YMn2SiP in I4mm
functional: r²SCAN+rVV10
net moment: 0.84 μB/atom

B20-type GeMn, at 15 GPa
functional: WC
net moment: 0.58 μB/atom
experiment: GeMn (B20, P213) at ambient pressure: saturation moment per atom 0.95 μB (in a saturating field, 5 K, approximate; field-induced technical saturation above about 13 T, helimagnet, magnetization curves)

Co2MgTa in P4/mmm, No. 123, +0.8% biaxial strain in the (001) plane
functional: MS-B86bl
net moment: 0.34 μB/atom

CoFe3Nb2 in R-3m, No. 166
functional: DFT (PBEsol)
net moment: 0.42 μB/atom

MnCo2Sn in Fm-3m
functional: OFR2
net moment: 1.26 μB/atom
experiment: saturation moment per atom 1.258 μB (5 K, SQUID magnetometry)

Heusler Fe2MnSi, +1.6% biaxial strain in the (110) plane
functional: PBEsol+SOC
net moment: 0.75 μB/atom
experiment: unstrained Fe2MnSi (L2_1, Fm-3m): saturation moment per atom 0.44 μB

OSe2VY in C2/m, No. 12, at 10 GPa
functional: DFT-LDA
net moment: 0.38 μB/atom

EuFMnSb in Pmmn, No. 59, at 1.5 GPa
functional: HSE06 hybrid DFT
net moment: 0.00 μB/atom

CaFe2Si2 in I4/mmm, -1% uniaxial strain along [100]
functional: SCAN+rVV10
net moment: 0.78 μB/atom

CdFeRhSc in F-43m, No. 216
functional: DFT (PBEsol)
net moment: 0.44 μB/atom

CdCo2NNi in P4/mmm, No. 123, on the lattice of Co2NiZnN
functional: DFT (PBEsol)
net moment: 0.23 μB/atom

Mn3Si in Fm-3m, No. 225, -2.4% uniaxial strain along [001]
functional: DFT (PBEsol)
remark: doubtful
net moment: 0.28 μB/atom